Simulation summary

ZnHfO$_3$ [R3c] was studied in PBEsol, where its lattice parameter a equals 5.264 angstrom, its c-axis lattice parameter equals 14.27 angstrom, its density ρ equals 8.491 g/cm^3, its average nearest-neighbor distance ⟨d$_{NN}$⟩ equals 2.003 angstrom and its average nearest-neighbor distance around Hf (CN = 6) equals 2.078 angstrom.
In experiments on NiSi2 (Fm-3m), a = 5.406 Å (cubic Fm-3m, diffraction) and the density is 4.83 g/cm³ (cubic, 298 K). Within LDA, CaF2-type NiSi$_2$ is found to have a lattice parameter a of 5.362 angstrom, a density ρ of 4.948 g/cm^3, an average nearest-neighbor distance ⟨d$_{NN}$⟩ of 2.322 angstrom and a closest atom–atom distance of 2.322 angstrom.
Within LDA, CoNiSi$_4$ [P4/nmm] is found to have a lattice parameter a of 3.755 angstrom and a c-axis lattice parameter of 10.61 angstrom.
Within PBE, TaC [I4/mmm] (under -1.6% of biaxial strain in the (001) plane) is found to have a lattice parameter a of 3.116 angstrom and a c-axis lattice parameter of 4.509 angstrom.
TaWS$_3$Te [P3m1] was studied in PBE+D3(BJ), where its lattice parameter a equals 3.313 angstrom and its c-axis lattice parameter equals 12.35 angstrom.
Within PBE+D3(BJ), CuScAsCl [R3m] is found to have a lattice parameter a of 3.840 angstrom, a c-axis lattice parameter of 20.77 angstrom, a density ρ of 4.110 g/cm^3, an average nearest-neighbor distance ⟨d$_{NN}$⟩ of 2.456 angstrom and a mean layer spacing of 6.924 angstrom.
Within PBEsol, Ba$_3$CaRu$_2$O$_9$ [P$\bar{3}$m1] is found to have a lattice parameter a of 5.756 angstrom and a c-axis lattice parameter of 7.080 angstrom.
Within PBEsol, a sheet of Pt3SeS5 is found to have a lattice parameter a of 6.163 angstrom, an average nearest-neighbor distance ⟨d$_{NN}$⟩ of 2.387 angstrom, an out-of-plane distance between the outermost atoms of 2.569 angstrom and an average nearest-neighbor distance around Pt (CN = 6) of 2.396 angstrom.
Within PBEsol, ZnSiO3 [R32] is found to have a lattice parameter a of 4.910 angstrom and a c-axis lattice parameter of 12.75 angstrom.
Within r2SCAN, the O$_{\mathrm{N}}$ defect (next to 3 Ge) in ordered Ge$_{1.5}$Si$_{1.5}$N$_4$ [P$\bar{6}$] (with 12.5% oxygen) is found to have a lattice parameter a of 7.960 angstrom, a c-axis lattice parameter of 2.994 angstrom, an average bond length at the dopant site (3 nearest neighbors) of 1.933 angstrom and a change in cell volume per atom of 3.626 %.
Within r2SCAN, Ba substituting for K in KCu4Se3 [P4/mmm] (1 in 4) is found to have a lattice parameter a of 3.989 angstrom, a c-axis lattice parameter of 9.745 angstrom, an average bond length at the dopant site (8 nearest neighbors) of 3.401 angstrom and a change in cell volume per atom of -0.310 %.
Within PBE, a two-dimensional crystal of MnBi$_2$Te$_4$ is found to have a lattice parameter a of 4.333 angstrom and an out-of-plane distance between the outermost atoms of 10.87 angstrom.